Calculated properties

Task: estimate the GFN1-xTB (tight binding) result for Ti8C5 [R-3m] (+1% biaxial strain in the (0001) plane).
Answer: volume 12.0 Å³/atom

Task: estimate the GGA-PBE result for MnCoPd3Ni3 [P-4m2] (-3% biaxial strain in the (001) plane).
Answer: volume 12.7 Å³/atom

Q: What does SevenNet-l3i5 (machine-learned potential) give for GeSnSSe [R3m]?
A: The volume is 25.1 Å³/atom.

Task: estimate the DFT-LDA result for Ta2NbW2C5 [C2/m, #12].
Answer: volume 10.5 Å³/atom

Q: What does PET-MAD-S 1.6 (machine-learned potential) give for alpha-ZrSi [Pnma]?
A: The volume is 17.7 Å³/atom.
When it is measured, the volume is 17.41 Å³/atom (diffraction).

Task: estimate the GGA-PBEsol result for Sn3Ge4Si3 [Cm, #8] (+2% biaxial strain parallel to (11-20)).
Answer: volume 25.9 Å³/atom

Task: estimate the PBEsol+SOC result for rock-salt CsCl [Fm-3m] (+1% biaxial strain in the (001) plane).
Answer: volume 41.5 Å³/atom
Measurements on unstrained CsCl (Fm-3m) find a volume of 43.24 Å³/atom (diffraction).

Task: estimate the r2SCAN meta-GGA result for Co4TiAl3 [Im-3m].
Answer: volume 11.8 Å³/atom

Task: estimate the PET-OMat-S (machine-learned potential) result for Li3NbS4 [P-43m, #215].
Answer: volume 28.2 Å³/atom

Task: estimate the r2SCAN meta-GGA result for Zr3GeO8 [Pmmm, #47].
Answer: volume 12.1 Å³/atom
Experimentally, Zr3GeO8 (I-42m) has a volume of 10.91 Å³/atom (diffraction).

Task: estimate the GGA-PBE result for Ca2NbSnO6 [Pmm2, #25].
Answer: volume 13.8 Å³/atom

Q: What does GGA-PBE give for WRuIr2O8 [Cmmm, #65]?
A: The volume is 11.1 Å³/atom.

Q: What does GGA-PBEsol give for MgTe [F-43m, #216]?
A: The volume is 33.4 Å³/atom.
Experiment gives MgTe (P63mc) a volume of 32.42 Å³/atom (diffraction).

Q: What does r2SCAN meta-GGA give for SnGe3 [P3m1] (+1.5% biaxial strain in the (11-20) plane)?
A: The volume is 26.4 Å³/atom.

Task: estimate the PET-OMat-S (machine-learned potential) result for SnSi4C5 [R3m, #160].
Answer: volume 11.6 Å³/atom

Task: estimate the DFT-LDA result for SiH [P-3m1, #164] (-2% biaxial strain parallel to (0001)).
Answer: volume 14.6 Å³/atom
When unstrained SiH (P-3m1) is measured, the volume is 17.15 Å³/atom (diffraction).